At the MACE-MPA-0 (machine-learned potential) level, Lu2GaAlO6 in Cm shows a volume of 12.8 Å³/atom. According to rigid-ion Morse (force field), SrCaTiSnO6 in Pmmm has a volume of 12.5 Å³/atom. At the MACE-MPA-0 (machine-learned potential) level, Mg2ZnO3 in P-3m1 (biaxially strained by -2.4% in the (0001) plane) shows a volume of 9.5 Å³/atom. According to PET-MAD-S 1.6 (machine-learned potential), ordered Hf0.5Zr0.5O2 in Pmmn (biaxially strained by -2% in the (001) plane) has a volume of 10.9 Å³/atom. At the PBEsol level, ScZrRu3Ni3 in P-4m2 (uniaxially strained by -0.8% along [110]) shows a volume of 13.6 Å³/atom. According to EAM (force field), CoPdNi2 in C2/m (uniaxially strained by +1% along [100]) has a volume of 12.2 Å³/atom. Experiment gives Al2Cu (I4/mcm) a volume of 14.96 Å³/atom (diffraction). At the PBE+D3(BJ) level, Al2Cu in Immm shows a volume of 14.1 Å³/atom. At the SevenNet-l3i5 (machine-learned potential) level, SrCaRu2O6 in I-42m (-1.5% uniaxial strain along [100]) shows a volume of 12.1 Å³/atom. At the PET-OMat-S (machine-learned potential) level, PtAgCuNi in Pmmm shows a volume of 13.9 Å³/atom. At the MACE-MPA-0 (machine-learned potential) level, Cd3S2Se in P3m1 shows a volume of 27.6 Å³/atom. According to BLYP, Ca3Ga in Fm-3m has a volume of 31.4 Å³/atom. At the MACE-MPA-0 (machine-learned potential) level, YSc3AlN5 in Imm2 (biaxially strained by +1.2% in the (010) plane) shows a volume of 11.8 Å³/atom. According to rev-vdW-DF2, ordered In0.5Ga0.5Se0.75Te0.25 in P3m1 has a volume of 28.8 Å³/atom. At the PBEsol level, VMoN2 in P-3m1 shows a volume of 9.1 Å³/atom. When unstrained BaMnO3 (P63/mmc) is measured, the volume is 13.54 Å³/atom (diffraction). At the MACE-MPA-0 (machine-learned potential) level, 2H-BaMnO3 in P63/mmc (+1.5% biaxial strain in the (0001) plane) shows a volume of 14.8 Å³/atom. According to PBE, ordered Mg0.125Cd0.375Zn0.5O in P3m1 (biaxially strained by +1.5% in the (0001) plane) has a volume of 14.2 Å³/atom.